First-principles data

hexagonal CsNiF3 (P63/mmc), spins ferromagnetic; r²SCAN+rVV10; largest local spin magnetic moment μ_spin 1.730 μ_B [measured: CsNiF3 (P63/mmc): ordered moment 2.26 μB (for Ni, neutron diffraction)]
PuAl3 (Pm-3m); hybrid DFT (HSE06) (remark: doubtful: the result may have an error that comes from the set-up or the analysis); largest local spin magnetic moment μ_spin 5.119 μ_B
VS (P63mc), spins up-down-up-down; hybrid DFT (HSE06); largest local spin magnetic moment μ_spin 2.328 μ_B
CdCrF6 (R-3); DFT-PBEsol; largest local spin magnetic moment μ_spin 1.904 μ_B
LuCoGaO4 (Cm), under 12 GPa pressure; optPBE-vdW; largest local spin magnetic moment μ_spin 2.375 μ_B
Na2HgMnCl6 (R3); DFT (LDA); largest local spin magnetic moment μ_spin 4.183 μ_B; MAE (positive for easy axis) -0.006 meV atom⁻¹; MAE density (easy axis if positive) -0.046 MJ/m³; orbital magnetic moment of the most magnetic element 0.005 μ_B
Cu2CrGaO4 (P-3m1), collinear up-up-down state; hybrid DFT (HSE06); largest local spin magnetic moment μ_spin 2.871 μ_B; E − E(FM start) -10.69 meV per Cr atom
NiV2O6 (Cmmm), on the lattice of NiTa2O6; DFT (r2SCAN); largest local spin magnetic moment μ_spin 1.643 μ_B
CrPt2In (P4/mmm), -1.2% isotropic strain within the (001) plane; MN15-L; largest local spin magnetic moment μ_spin 4.001 μ_B
Sr2FeAsO6 (I4/m), spins ferromagnetic; hybrid DFT (HSE06); largest local spin magnetic moment μ_spin 4.201 μ_B; median photon energy hν for optical transitions 9.697 eV
LaNi2S4 (I41/a), spins ferromagnetic; PBE0; largest local spin magnetic moment μ_spin 0.559 μ_B
Ca2MnSbO6 (C2/m); PBEsol+SOC (remark: not the ground state); largest local spin magnetic moment μ_spin 3.552 μ_B; largest single-atom μ_orb (magnitude) 0.006 μ_B
Y3TiAl2O9 (P-3m1); hybrid DFT (HSE06); largest local spin magnetic moment μ_spin 0.753 μ_B
Pd9NiAg2 (P4/mmm), biaxially strained by -3% in the (001) plane, cell otherwise fixed; TM (remark: doubtful: the k-mesh, or the interpolation on it, may be too coarse); largest local spin magnetic moment μ_spin 0.880 μ_B
SrCuF4 (I4/mcm); DFT-PBEsol; largest local spin magnetic moment μ_spin 0.692 μ_B
AlVO3 (C2/m), collinear up-up-down state; DFT (r2SCAN); largest local spin magnetic moment μ_spin 1.780 μ_B; ΔE vs. the state converged from a ferromagnetic initial guess -7.428 meV per V atom
SrMnIn3 (Pm-3m); DFT (r2SCAN); largest local spin magnetic moment μ_spin 3.188 μ_B
Zr2Mn3Sb4 (P2/m); DFT-PBE; largest local spin magnetic moment μ_spin 3.440 μ_B
CaFeOS (Cmc2_1); GAM; largest local spin magnetic moment μ_spin 3.381 μ_B
KPrS2 (R-3m); PBEsol+SOC; largest local spin magnetic moment μ_spin 1.855 μ_B; largest single-atom μ_orb (magnitude) 1.991 μ_B
Cr5NiTe8 (P2/m), biaxially strained by -1.5% in the (001) plane, cell otherwise fixed; hybrid DFT (HSE06) (remark: doubtful); largest local spin magnetic moment μ_spin 3.452 μ_B
Ag2MnGaSe4 (Aem2); hybrid DFT (HSE06); largest local spin magnetic moment μ_spin 4.332 μ_B
AmI3 (P6_3/m); LDA+U; largest local spin magnetic moment μ_spin 6.350 μ_B
Ca2MnI6 (P-31m), under 2 GPa pressure; hybrid DFT (HSE06); largest local spin magnetic moment μ_spin 4.616 μ_B
CrPt2 (Cm); DFT (LDA) (remark: doubtful: the run may have ended in a false, metastable or unconverged electronic or spin state); largest local spin magnetic moment μ_spin 0.012 μ_B
C4H24Cl2N8NiO8S4 (P-1); revPBE0; largest local spin magnetic moment μ_spin 1.708 μ_B
Pt5Ni (P4/mmm), spins alternating (110) planes; DFT-PBEsol (remark: doubtful); largest local spin magnetic moment μ_spin 0.000 μ_B; spin polarization around the Fermi energy -7.09 %
Ba2Fe2O5 (P4/mmm), ↑↓↑↓ spin order; PBEsol+U; largest local spin magnetic moment μ_spin 3.654 μ_B [measured: BaFeO2.5 (monoclinic vacancy-ordered perovskite, P21/c): ordered moment 3.8 μB (for Fe, 300 K, neutron powder diffraction)]
double perovskite Ba2LuRuO6, input structure in space group R-3; DFT (r2SCAN) (remark: not the ground state); largest local spin magnetic moment μ_spin 2.037 μ_B; E − E(Fm-3m) 0.00 meV atom⁻¹ [measured: ordered moment 2.06 μB (powder, for Ru, neutron diffraction)]
K2BaMnV2O8 (P-3m1), +1% isotropic strain within the (11-20) plane; EV93; largest local spin magnetic moment μ_spin 4.430 μ_B
Na2FeSnS4 (Fmm2), with the lattice vectors of Ag2FeSnS4; hybrid DFT (HSE06); largest local spin magnetic moment μ_spin 3.398 μ_B
Na2IrF6 (P-31m), -0.5% isotropic strain within the (0001) plane; hybrid DFT (HSE06); largest local spin magnetic moment μ_spin 0.633 μ_B; strain energy per atom 0.129 meV atom⁻¹; half-trace of the in-plane stress tensor (compression negative) -0.316 GPa